r2SCAN+U predicts that triclinic Ti3O4 (titanium oxide) (P-1, triclinic) has a calculated energy gap of 0.55 eV.

DFT (r2SCAN) predicts that monoclinic LiHf2N3 (lithium hafnium nitride) (C2/m, monoclinic) has a magnetic moment of 0.00 Bohr magnetons per atom.

r2SCAN+rVV10 predicts that ε-Cu3Sn (Pmmn, orthorhombic) has a B_0 of 132 GPa. In experiments on Cu3Sn (Pmmn), the bulk modulus is 113.8 GPa (ultrasonic pulse-echo).

DFT (r2SCAN) gives FeAuB (Cmcm) a shear elastic modulus of 63 GPa and a Young modulus of 170 GPa.

DFT (r2SCAN) gives the (100) surface of Zr4C3O (Pm-3m) a surface energy γ of 1.57 J m-2.

DFT (r2SCAN) gives monoclinic CsSmP2S6 (P21, monoclinic) a formation energy from the elements of -1.16 eV per atom.

DFT (LDA) predicts that a neutral N vacancy defect (Vac_N) in hexagonal TlScHf2N2 (thallium scandium hafnium nitride) (P63/mmc, hexagonal) (N-rich growth conditions) has an E_f of 4.67 eV.

DFT (r2SCAN) gives monoclinic CsPd2Sb2 (cesium palladium antimonide) (C2/m, monoclinic) a magnetic moment of 0.00 Bohr magnetons per atom.

hybrid DFT (HSE06) predicts that rhombohedral Cs3Ta2As4O12Cl (R-3m, rhombohedral) has a calculated energy gap of 4.40 eV.

r2SCAN+rVV10 predicts that TlSc3S5 (C2/m) has a mass density of 4.09 g/cm^3, an E_compound − E_competing phases of 3 meV atom⁻¹ and a cohesive energy (E_coh) of 5.32 eV per atom.

DFT (r2SCAN) predicts that trigonal AgScS2 (silver scandium sulfide) (P3m1, trigonal) has a formation energy from the elements of -1.43 eV per atom.

DFT (r2SCAN) gives half-Heusler LiAlGe (elements: metals) a minimum site-exchange energy of two unlike atoms of 1.51 eV.

DFT (HSE06) predicts that monoclinic La2NiGaO6 (lanthanum nickel gallium oxide) (P21/c, monoclinic) (start: HSE06) has a HSE06 band gap before the G0W0 quasiparticle correction of 1.30 eV.

DFT (r2SCAN) predicts that triclinic CaTh4(AsO4)6 (P1, triclinic) has a magnetic moment of 0.00 Bohr magnetons per atom.

DFT (r2SCAN) gives orthorhombic SLAO (Cmcm, orthorhombic) a B_0 of 159 GPa.

DFT (r2SCAN) gives a neutral O vacancy in Ca2LaRuO6 (Pc) a ΔM_tot per vacancy of 1.99 Bohr magnetons.

r2SCAN+rVV10 predicts that Nb2O5 (Pmmn) has a B_0 of 168 GPa.

DFT (r2SCAN) gives trigonal AuHf4Te8 (gold hafnium telluride) (P-3m1, trigonal) a B_0 of 37 GPa.

r2SCAN+rVV10 gives triclinic S3O8 (P1, triclinic) an E_ST(h⁺) of 1.18 eV and a single-particle level of the hole polaron measured from the VBM of 2.96 eV.

DFT (r2SCAN) predicts that Lu4Hf2C5 (P-3m1) has a mass density of 10.95 g/cm^3, an E_compound − E_competing phases of 82 meV atom⁻¹, a cohesive energy (E_coh) of 6.82 eV per atom and an electronic DOS g(E_F) of 0.43 per eV per atom.

DFT (r2SCAN) predicts that Gd14Cu13AuO42 (R-3) has a formation energy from the elements of -2.16 eV per atom.

DFT (r2SCAN) predicts that trigonal Ti2AuC (titanium gold carbide) (P-3m1, trigonal) has a B_0 of 152 GPa.

DFT (r2SCAN) predicts that the (10-1) surface of NaAgGaAlO4 (Pc) has a surface energy γ of 1.19 J m-2.

DFT (r2SCAN) predicts that CeHf3O8 (P1) has a B_0 of 211 GPa.